First-principles data

r2SCAN+D3(BJ) predicts that BaSrTi2O6 [P4mm] (+1.2% uniaxial strain along [100]) has a lowest optical phonon at the zone centre (negative if imaginary) of -169.5 cm⁻¹. GGA-PBEsol gives K2GaBO4 [F-43m] (at 7.5 GPa) a volume of 13 Å³/atom. r2SCAN+rVV10 gives CdB4Ge [Pmmm] (on the lattice of CdB4Si) a density of states within about 0.2 eV of the Fermi level of 0.187 states/eV per atom. PET-OMAD-S (machine-learned potential) gives LiAsF6 [R-3] (-3% uniaxial strain along [11-20]) a volume of 12 Å³/atom. GGA-PBEsol predicts that PtCuAl [Imm2] has a calculated band gap of 0.0 eV. GGA-PBEsol predicts that Hf4VC5 [R-3m] has a density of 11.90 g/cm³, a mean distance to the nearest neighbour of 2.247 Å, a lattice constant a of 3.200 Å, a lattice constant c of 38.93 Å and a mean distance from the Hf site to its 6 nearest neighbours of 2.282 Å. GW (G0W0 from PBE) predicts that zinc blende BP (-1.5% biaxial strain in the (111) plane) has a calculated smallest direct gap of 4.076 eV. Measurements on BP (F-43m) find a smallest direct gap of 4.25 eV (film, photo- and electroreflectance). PET-OMat-S (machine-learned potential) predicts that Zn5S4Te [I-4m2] has a lowest optical phonon at the zone centre (negative if imaginary) of 47.55 cm⁻¹.